Q: What does r²SCAN give for triclinic Cu3Nb2O8 (space group No. 2) (remark: not the ground state)?
A: The largest on-site spin moment is 0.681 μ_B.
In the lab, it shows an ordered moment of 0.69 μB (triclinic, polar helicoidal magnetic phase, powder, for Cu, 1.6 K).